First-principles data

Cu3Al2InO6 (C2/m) was studied in MACE-MPA-0 (machine-learned potential), where its volume equals 12 Å³/atom.

Within GGA-PBEsol, Ag substituting for Si in stishovite (SiO2) (P42/mnm) (1 in 8) is found to have a lattice constant a of 4.261 Å, a lattice constant c of 2.748 Å, a mean distance from the doped site to its 6 nearest neighbours of 1.986 Å and a change in volume per atom of 5.703 %.

Within PET-OMAD-S (machine-learned potential), NaYZnN₂ (I4mm) is found to have a volume of 15 Å³/atom.

NaBi (110) (P4/mmm) (14.4 Å film) was studied in r²SCAN, where its density of states within about 0.2 eV of the Fermi level equals 0.421 states/eV per atom.

Within GGA-PBE, a neutral Hf vacancy (site 2 of 2) in Hf₃SnO₈ (Immm) (24-atom cell) (remark: doubtful) is found to have a net spin moment of the cell of 4 μB.

Within r2SCAN+D3(BJ), an ultrathin sheet of brucite-type H₂ZnO₂ (3 layers) is found to have a computed band gap of 3.0 eV.

Within r²SCAN, As substituting for P in Pd5InP (P4/mmm) (1 in 4) is found to have a lattice constant a of 3.972 Å, a lattice constant c of 6.979 Å, a mean distance from the doped site to its 8 nearest neighbours of 2.484 Å and a change in volume per atom of 1.060 %.

Within GFN1-xTB (tight binding), TaWMo₂S₈ (Pmm2) is found to have a density of states within about 0.4 eV of the Fermi level of 0.370 states/eV per atom.

MgCdZnO₃ (010) (Cm) (6.6 Å film) was studied in r2SCAN+D3(BJ) (remark: doubtful: it includes the strain energy of another functional's geometry), where its surface energy equals 1.3 J/m2.

A (001) film of Cu (about 11 Å thick) was studied in revPBE, where its computed band gap equals 0.0 eV.

A Nb-on-Sc substitution in SrScB₄C₄ (P4/m) (1 in 4) was studied in GGA-PBE (remark: doubtful: it includes the strain energy of another functional's geometry), where its substitution energy equals 2.2 eV.

Within DFT-LDA, KCaCO₃F (112̄0) (P6̄m2) (12.9 Å film) is found to have an electron affinity of 1.8 eV.

Within SevenNet-l3i5 (machine-learned potential), gold dioxide (001) (I4₁/amd) (11.8 Å film) is found to have a surface energy of 1.1 J/m2.

Within r²SCAN, a neutral Ge antisite on the Si site (next to 1 Ge and 3 Sn) in ordered Sn₀.₅Ge₀.₂₅Si₀.₂₅ (P3m1) (32-atom cell) is found to have a mean outward shift of the defect site's first shell of neighbours of 0.033 Å and a largest shift of a host atom of 0.041 Å.

Measurements on CuPt (R-3m) find a Debye temperature of 314 K (from the low-temperature heat capacity, on a sample with 50.44 at.% Pt). Within revPBE, CuPt (P4/mmm) is found to have a shear modulus (Hill average) of 55.91 GPa, a Young's modulus (Hill average) of 151.8 GPa, a Poisson's ratio (Hill average) of 0.358, a longitudinal speed of sound in a polycrystal of 4.078 km/s, a transverse speed of sound in a polycrystal of 1.919 km/s and an elastic Debye temperature of 265.9 K.

Experimentally, Si (Fd-3m) has a band gap of 1.11 eV (cubic). diamond cubic Si (Fd-3m) was studied in HSE06@PBE, where its computed band gap equals 1.2 eV.

Within GGA-PBEsol, V2MnFe (P4/mmm) is found to have a volume of 11 Å³/atom.

A Se-on-Te substitution in Pb₃S₂Te (P3̄m1) (1 in 4) was studied in GGA-PBE, where its substitution energy equals -0.3 eV.

HfTiGe2Si2 (F222) was studied in r²SCAN (remark: doubtful: it includes the strain energy of another functional's geometry), where its formation energy equals -0.4 eV/atom.

As measured, TiO2 (rutile, P42/mnm) has an electron affinity of 4 eV. The (001) surface of baddeleyite-type TiO2 (P21/c) (10.0 Å film) was studied in r²SCAN, where its electron affinity equals 4.8 eV.

Within r²SCAN, Al₆As₅P (010) (Cm) (12.1 Å film) is found to have an ionization potential of 5.7 eV.

A neutral As antisite on the P site (site 6 of 6) in ordered Al₀.₆₂₅In₀.₁₂₅Ga₀.₂₅P₀.₇₅As₀.₂₅ (P1) (32-atom cell, from the pure elements) was studied in GGA-PBEsol, where its formation energy equals 0.2 eV.

Within PBE+D3(BJ), SnGeSiN₄ (010) (P2₁/m) (7.8 Å film) (remark: doubtful: it includes the strain energy of another functional's geometry) is found to have a surface energy of 2.0 J/m2.

Within GGA-PBEsol, the (100) surface of ThRu2Ge2 (I4/mmm) (6.4 Å film) is found to have a surface energy of 2.1 J/m2.